DFT results

Mg2F3Cl (No. 160), at p = 2 GPa by PBE -> volume 13.1 Å³ per atom
InCuO (No. 28), at p = 2 GPa by SevenNet-0 (machine-learned potential) -> volume 15.7 Å³ per atom
Te2Se7 (P1), at 0.5 GPa by PBEsol -> volume 25.2 Å³ per atom
Au6STeCl2 (C2) by PET-OMat-S (machine-learned potential) -> volume 24.0 Å³ per atom
elemental silver (No. 225) by GFN1-xTB (tight binding) -> volume 18.9 Å³ per atom [lab value: volume 17.05 Å³/atom (293 K, diffraction)]
TiMoN2 (No. 156), -3% isotropic strain within the (0001) plane by PET-OMat-S (machine-learned potential) -> volume 9.5 Å³ per atom
TiSiC2 (R3m) by SevenNet-0 (machine-learned potential) -> volume 11.7 Å³ per atom
dhcp copper by PBEsol -> volume 11.3 Å³ per atom [lab value: Cu (Fm-3m): volume 11.60 Å³/atom (diffraction)]
AlYLu2O6 (No. 155) by PW91 -> volume 13.7 Å³ per atom
BT2 (No. 5) by PBEsol -> volume 12.6 Å³ per atom [lab value: volume 12.70 Å³/atom (293 K, diffraction)]
C15 ZrV2, -0.5% isotropic strain within the (110) plane by PBEsol -> volume 15.9 Å³ per atom [lab value: unstrained ZrV2 (Fd-3m): volume 17.23 Å³/atom (diffraction)]
cubic dirubidium hexafluoromanganate by PBEsol -> volume 16.8 Å³ per atom [lab value: volume 16.64 Å³/atom (diffraction)]